CaNaRb₂F₆ (Fm3̄m, #225), at a pressure of 6 GPa by DFT (r2SCAN) -> unit cell dimension a 8.505 angstrom, ρ_calc 3.757 g/cc, average nearest-neighbor distance ⟨dNN⟩ 2.288 angstrom, shortest bond length from Na to its first coordination sphere 2.103 angstrom, maximum first-shell Na–neighbour separation r_max 2.103 angstrom, ΔV/V0 -11.20 %
In₄CdSb₄S (R3m, #160) by PET-OMAD-S (machine-learned potential) -> bulk elastic modulus 41 GPa
Lu₄Se₃O₄ (Amm2, #38) by MACE-MPA-0 (machine-learned potential) -> ΔHf -2.9 eV/atom
CuRu₂Mo (P4/mmm, #123) by PET-OMat-S (machine-learned potential) -> ΔHf 0.2 eV/atom
In₂CdSiO₆ (R3, #146) by hybrid DFT (HSE06) -> computed E_gap 3.0 eV
MoBr₆ (R3̄, #148) by r2SCAN+rVV10 -> computed minimum direct energy gap 0.391 eV
AsSeBr (P21/m), on the lattice of AsSeCl by r2SCAN+D3(BJ) -> lowest zone-center optical phonon frequency (negative if imaginary) 67.32 cm^-1
ordered RbLiTe₀.₅Se₀.₅ (Imma, #74), uniaxial strain ε = +1% along [001] by DFT (PBEsol) -> lowest zone-center optical phonon frequency (negative if imaginary) 55.53 cm^-1, direction-averaged optical dielectric constant 4.410, long-wavelength refractive index n∞ averaged over polarisation directions 2.100
In₃MgBa₂ (Cm, #8), at a pressure of 1.5 GPa by HSE12s+SOC -> volume 32 Å³/atom
Zr3P2O3 (Cmcm) by DFT (r2SCAN) -> electron effective mass 0.61 m_e
TaAg₃Se₂Te₂ (Cmm2, #35) by DFT (PBEsol) -> directionally averaged hole effective mass (harmonic mean) 0.454 m_e, Voigt–Reuss–Hill shear modulus 11.87 GPa, Young's modulus (Voigt–Reuss–Hill average) 30.65 GPa, Poisson's ratio (Voigt–Reuss–Hill average) 0.291, longitudinal sound velocity vl (polycrystalline) 2.510 km/s
ordered PbCdS₁.₅Te₀.₅ (Pm, #6), ε = +4.5% along [010], all other strain components zero by DFT-LDA -> computed minimum direct energy gap 1.112 eV
KBrF₂ (P6₃/mmc, #194) by M08-SO -> computed minimum direct energy gap 7.181 eV
TeSe₂ (Cmmm, #65) by PET-MAD-S 1.6 (machine-learned potential) (remark: doubtful: it includes the strain energy of another functional's geometry) -> ΔHf 0.1 eV/atom
Sc₂LaSi₃ (P4/mmm, #123), cell parameters taken from LaSc₂Al₃ by hybrid DFT (HSE06) -> DOS within ~0.2 eV of EF 0.578 states/eV per atom
Sr2ScPO6 (Fm-3m) by DFT (r2SCAN) -> static relative permittivity 21
AlTi₂HfB (P4/mmm, #123), cell parameters taken from HfTi₂InB by BEEF-vdW (remark: without LO-TO splitting) -> highest Γ-point phonon frequency 661 cm^-1
Bi₆Ga₅In (P3m1, #156), (0001) biaxial strain, ε = -1% by DFT (r2SCAN) -> computed E_gap 0.0 eV
Zr2Nb2VN5 (P3m1) by DFT (r2SCAN) -> resistivity ρ at 300 K 42 μΩ-cm
Pt₃Pd₃Nb₂ (C222, #21) by hybrid DFT (HSE06) -> bulk elastic modulus 250 GPa
2H-Si₀.₅Ge₀.₅, under biaxial strain of +2.4% in the (0001) plane, other dimensions fixed by MS1 -> strain energy 16.37 meV per atom, average in-plane stress (tensile positive) 4.959 GPa
PdNiRh₄La₂B₂ (I4/mmm, #139), uniaxial strain ε = -3% along [001] by DFT (r2SCAN) -> lowest zone-center optical phonon frequency (negative if imaginary) 32.84 cm^-1
ordered Ta₀.₅Nb₁.₅PN (Cm, #8) by MS0 (remark: doubtful: it includes the strain energy of another functional's geometry) -> ΔHf -0.8 eV/atom
AgCsS (P6̄m2, #187) by MACE-MPA-0 (machine-learned potential) -> bulk elastic modulus 26 GPa
SiGeO4 (Cc), +0.8% biaxial strain in the (001) plane by rev-vdW-DF2 -> computed minimum direct energy gap 4.595 eV
RhYSi (P4/nmm, #129) by DFT (PBEsol) -> volume 18 Å³/atom
indium gallium zinc oxide (InGaZnO₄) (R3m, #160), ε = -4.5% along [112̄0], all other strain components zero by optPBE-vdW -> strain energy 19.71 meV per atom, tension-positive uniaxial stress -11.55 GPa
Bi4O7 (P-1), -2% biaxial strain in the (001) plane by HSE12+SOC -> computed E_gap 2.4 eV [measured: unstrained Bi4O7 (P-1): band gap 1.89 eV (optical gap quoted from earlier work)]
LuLiTe₂ (R3̄m, #166) by DFT (r2SCAN) -> ΔHf -1.5 eV/atom
Al₆IrSi₂ (P6̄2m, #189) by DFT (r2SCAN) -> ΔHf -0.3 eV/atom
ScZrRhCu (F-43m), +1.5% biaxial strain in the (001) plane by BLYP -> computed E_gap 0.0 eV
ordered CuIn₀.₅Al₀.₅SSe (P1, #1) by MACE-MPA-0 (machine-learned potential) (remark: without LO-TO splitting) -> highest Γ-point phonon frequency 385 cm^-1